According to LDA, Mg4Bi2O (space group I4/mmm, #139) has a volume of 19.5 Å³/atom.
According to LDA, TaB3 (space group C2/m, #12) has a volume of 9.5 Å³/atom.
At the r²SCAN level, GaAl4P4N (space group P1, #1) shows a volume of 18.0 Å³/atom.
At the GGA-PBEsol level, AlB4N4P (space group R3m, #160) shows a volume of 7.9 Å³/atom.
At the LDA level, InGaSSe (space group P3m1) shows a volume of 24.0 Å³/atom.
At the GFN1-xTB (tight binding) level, In4P3N (space group Cm) shows a volume of 24.3 Å³/atom.
According to r²SCAN, sodium peroxide (NaO) (space group P63/mmc, #194) (under an applied pressure of 3 GPa) has a volume of 11.6 Å³/atom. Experiment gives NaO (P-62m) at ambient pressure a volume of 12.48 Å³/atom (diffraction).
According to r2SCAN+SOC, ordered ZnSe0.5Te0.5 (space group P3m1, #156) has a volume of 25.6 Å³/atom.
At the HSE level, cesium hexafluoroosmate(V) (CsOsF6) (space group R-3, #148) (uniaxial strain ε = +3% along [1-100]) (remark: doubtful: two programs disagree under PBEsol) shows a volume of 20.0 Å³/atom.
At the rev-vdW-DF2 level, ScPt2Ag (space group I4/mmm, #139) shows a volume of 16.5 Å³/atom.
At the HISS level, Co3N (space group P6322) (-1.5% biaxial strain in the (11-20) plane) (remark: doubtful: the cell isn't fully relaxed) shows a volume of 11.6 Å³/atom.
At the rMS-RPBEl level, Cs2La2SSe3 (space group P3m1, #156) (+1.5% (0001) biaxial strain) shows a volume of 37.5 Å³/atom.
At the rVV10 level, hydrogen (H) (space group I4/mmm, #139) (under an applied pressure of 2 GPa) (remark: doubtful: two programs disagree under rVV10) shows a volume of 7.4 Å³/atom.
According to GGA-PBEsol, Al2NP (space group Pmn21, #31) (+2% (001) biaxial strain) has a volume of 15.0 Å³/atom.
According to GAM, Co4Ni (space group Immm, #71) has a volume of 11.1 Å³/atom.
According to MACE-MPA-0 (machine-learned potential), Ti3MoIr2 (space group Cmmm, #65) (-0.5% (001) biaxial strain) has a volume of 15.0 Å³/atom.
According to HSE, Mg3VO4 (space group P2/c, #13) has a volume of 9.4 Å³/atom.
At the GGA-PBEsol level, Ge6S2Te3Se (space group Cm, #8) shows a volume of 23.3 Å³/atom.
At the GGA-PBEsol level, LaCo2Sb2 (space group Fmmm, #69) shows a volume of 19.8 Å³/atom.
According to r²SCAN, YRh2NiB (space group P4/mmm, #123) (uniaxial strain ε = -1% along [100]) has a volume of 13.8 Å³/atom.
At the r2SCAN+SOC level, ScInZr2C4 (space group Cmmm) shows a volume of 13.2 Å³/atom.
According to HSE, Sr2Cu2CdO2Se2 (space group I4/mmm, #139) has a volume of 18.3 Å³/atom.
At the GGA-PBEsol level, cubic hafnium pyrovanadate (space group Pa-3, #205) shows a volume of 17.5 Å³/atom. Measurements on HfV2O7 (Pa-3) find a volume of 16.77 Å³/atom (diffraction).
According to PET-OMat-S (machine-learned potential), ZrPtGe (space group F-43m) (-4.5% biaxial strain in the (001) plane) has a volume of 19.2 Å³/atom. As measured, unstrained ZrPtGe (Pnma) has a volume of 16.91 Å³/atom (295 K, diffraction).
At the r2SCAN+D4 level, Mg2Al2Se5 (space group P-3m1, #164) shows a volume of 23.1 Å³/atom.
According to HSE, Mg3Zn3S2Te2Se2 (space group Cm, #8) has a volume of 25.6 Å³/atom.
According to r²SCAN, Ca3STe2 (space group I4/mmm, #139) has a volume of 29.6 Å³/atom.
At the GGA-PBEsol level, Lu4SiGe3S4 (space group I-42m, #121) shows a volume of 18.8 Å³/atom.
According to GGA-PBEsol, ordered Ge0.6Si0.4 (space group Imm2, #44) has a volume of 21.6 Å³/atom.
According to PET-OMAD-S (machine-learned potential), scheelite-type ScVO4 (space group I41/a) (+1% biaxial strain in the (110) plane) has a volume of 10.3 Å³/atom. As measured, unstrained ScVO4 (I41/amd) has a volume of 11.79 Å³/atom (296 K, diffraction).
At the LDA level, WRuAl2 (space group P4/mmm, #123) shows a volume of 14.1 Å³/atom.
At the r2SCAN+rVV10+SOC level, MgAu2SiSe4 (space group Pmn21, #31) shows a volume of 24.1 Å³/atom.